Calculated properties

With optB88-vdW, we obtain for Mo4W5 in P-3m1 a cell volume per atom of 16.0 Å³/atom. With GGA-PBEsol, we obtain for RbK2InCl4 in P2/m, No. 10 (biaxial ε∥ = -1.5%, (001) plane) a cell volume per atom of 31.3 Å³/atom. Calculations on Ti3InN in Pm-3m with GGA-PBEsol yield a cell volume per atom of 14.3 Å³/atom. With GGA-PBEsol, we obtain for Cs2KLaI6 in Fm-3m, No. 225 a cell volume per atom of 52.0 Å³/atom. With PET-OMAD-S (machine-learned potential), we obtain for HfSn2GeO8 in C2/m, No. 12 a cell volume per atom of 11.5 Å³/atom. With LAK, we obtain for MnFe in P-6m2, No. 187 a cell volume per atom of 10.5 Å³/atom. With r²SCAN, we obtain for Fe7Ga in I4/mmm, No. 139 a cell volume per atom of 11.9 Å³/atom. With GGA-PBEsol, we obtain for Ca2Cu2In in Immm, No. 71 a cell volume per atom of 21.6 Å³/atom. Calculations on InSiS3 in P-31m, No. 162 (biaxial ε∥ = +0.5%, (0001) plane) with r2SCAN+D3(BJ) yield a cell volume per atom of 21.9 Å³/atom. Calculations on alpha-nitrogen in Pa-3, No. 205 with vdW-DF-cx yield a cell volume per atom of 21.0 Å³/atom. Calculations on TaNi2In in Fm-3m, No. 225 with HSE yield a cell volume per atom of 14.3 Å³/atom. Calculations on Ir2RhZn in I-4m2 with r²SCAN yield a cell volume per atom of 13.8 Å³/atom. With GGA-PBEsol, we obtain for Ta8Si3C in P422, No. 89 a cell volume per atom of 15.1 Å³/atom. With GGA-PBEsol, we obtain for YRu2GeSi in I4mm, No. 107 (biaxial ε∥ = +3%, (001) plane) a cell volume per atom of 17.3 Å³/atom. With GGA-PBEsol, we obtain for ZrNbC2 in R3m, No. 160 a cell volume per atom of 12.1 Å³/atom. Calculations on ZrMo2O8 (zirconium molybdate) in C2/c, No. 15 with GGA-PBEsol yield a cell volume per atom of 12.9 Å³/atom. In experiments on it, the volume is 13.00 Å³/atom (diffraction). With CHGNet 0.3.0 (machine-learned potential), we obtain for In4N2PSb in P3m1, No. 156 (biaxial ε∥ = -2%, (0001) plane) (remark: doubtful: it relaxed to a cell whose proportions differ from the given one's by over 8%) a cell volume per atom of 21.6 Å³/atom. With r2SCAN+D3(BJ)-ATM, we obtain for MgZrIrAl in F-43m, No. 216 a cell volume per atom of 16.4 Å³/atom. With GGA-PBEsol, we obtain for CdAlBiTe in R3m, No. 160 a cell volume per atom of 33.0 Å³/atom. With GGA-PBEsol, we obtain for scheelite-type yttrium orthovanadate a cell volume per atom of 11.6 Å³/atom. In experiments on YVO4 (I41/amd), the volume is 13.28 Å³/atom (diffraction). With PET-OMat-S (machine-learned potential), we obtain for WHfTiO6 in P312 a cell volume per atom of 11.7 Å³/atom. Calculations on NaLaSe2 in R-3m, No. 166 with GGA-PBEsol yield a cell volume per atom of 27.7 Å³/atom. Calculations on WAlSe2S2 in Cmmm, No. 65 with optB88-vdW yield a cell volume per atom of 20.9 Å³/atom. Calculations on AlInSi2S6 in Cm (-1.2% uniaxial strain along [100]) with HSE06+D3(BJ) yield a cell volume per atom of 20.0 Å³/atom.